First-principles data

Formula; Symmetry; System; observed; Functional; Atomic volume [Å3/atom]
Sr2ZrTaO6; P4/mmm; -; -; PBEsol; 13.6
orthorhombic RuOsB4; Pmm2, No. 25; (001) in-plane biaxial strain of +1%; -; PBEsol; 9.1
cubic Ni; Fm-3m, No. 225; -; volume 10.94 Å³/atom (diffraction); r2SCAN; 10.5
tetragonal Pd3Ag3Au2; P4mm, No. 99; -; -; EAM (force field); 16.0